Experiment gives Ca2SiO4 (P21/c) a volume of 14.02 Å³/atom (298 K, diffraction).
Task: estimate the r²SCAN result for x-Ca2SiO4 [P21/c].
Answer: volume 14 Å3/atom

When ZrOs (Pm-3m) is measured, the volume is 17.37 Å³/atom (diffraction).
Task: estimate the DFT-LDA result for ZrOs [Pm-3m].
Answer: volume 17 Å3/atom

Task: estimate the r²SCAN result for RbBaAg2Te4 [#107].
Answer: volume 33 Å3/atom

Task: estimate the r²SCAN result for CsPt [#194].
Answer: volume 37 Å3/atom

Q: What does r²SCAN give for GaV3N2 [P63/mmc]?
A: The volume is 11 Å3/atom.

Task: estimate the r²SCANh result for CsBiMgSe3 [#63].
Answer: volume 33 Å3/atom

Q: What does r²SCAN give for MgIn2SnAs4 [I-42m]?
A: The volume is 28 Å3/atom.

Task: estimate the r²SCAN result for La8Ge5Se [#82].
Answer: volume 29 Å3/atom

Q: What does r²SCAN+rVV10 give for GdZnAl [#194]?
A: The volume is 21 Å3/atom.

Q: What does r²SCAN+rVV10 give for Sr4Ni [#63]?
A: The volume is 43 Å3/atom.

Task: estimate the r²SCAN result for Ca3Bi2O [#63].
Answer: volume 27 Å3/atom

In the lab, Fe3Sn (P63/mmc) shows a volume of 13.98 Å³/atom (diffraction).
Q: What does GGA-PBEsol give for Fe3Sn [P63/mmc]?
A: The volume is 13 Å3/atom.

Task: estimate the r²SCAN result for Pt3Ga5Ge [#15].
Answer: volume 18 Å3/atom

Task: estimate the r²SCAN+rVV10 result for BiInS2 [#14] (no spin).
Answer: volume 26 Å3/atom

Q: What does r²SCAN+rVV10 give for KSb2Se4 [#2]?
A: The volume is 29 Å3/atom.

Q: What does r²SCAN give for NaLaAgSi3 [#69]?
A: The volume is 22 Å3/atom.